Simulation summary

Q: What does DFT (LDA) give for a sheet of GeSb2Te4 in R3m (1 layer)?
A: The cleaving energy is 0.3 J m-2.

Task: estimate the DFT-PBE result for CaAl2Ge2 in P-3m1, No. 164.
Answer: a-axis length 4.207 Å, cell parameter along the c axis 7.152 Å, ρ_calc 3.625 g/cm3, average nearest-neighbor distance ⟨d_NN⟩ 2.658 Å and shortest interatomic distance d_min 2.559 Å
Experiment gives it a = 4.175, c = 7.173 Å (powder, X-ray diffraction).

Task: estimate the MACE-MPA-0+D3(BJ) (machine-learned potential) result for Ag4Zn2Si2S5O3 in P1, No. 1.
Answer: mean atomic volume 17 Å^3/atom

Q: What does PET-OMAD-S (machine-learned potential) give for the (010) surface plane of Ti2HfCN2 in Imm2, No. 44 (4.3 Å thick film)?
A: The surface energy per unit area is 1.7 J m-2.